First-principles data

Formula	Symmetry	Method	Result	expt.
hcp Zn	P63/mmc	CHGNet 0.3.0 (machine-learned potential)	volume 15.4 Å^3/atom	volume 15.21 Å³/atom (diffraction)
Pt	Fm-3m	GGA-PBE	mean density of states in a window of roughly ±0.2 eV centred on E$_F$ 1.786 states/eV per atom; ⟨v$_F$⟩ 4.247 10⁵ m/s; arithmetic mean of the Voigt and Reuss shear moduli 66.30 GPa; Hill Young's modulus E$_H$ 183.1 GPa; C11 323.4 GPa; C12 222.9 GPa	shear modulus 61 GPa (fcc), Young's modulus 168 GPa (isotropic), C11 346.7 GPa (fcc, 298 K), C12 250.7 GPa (single crystal, 300 K)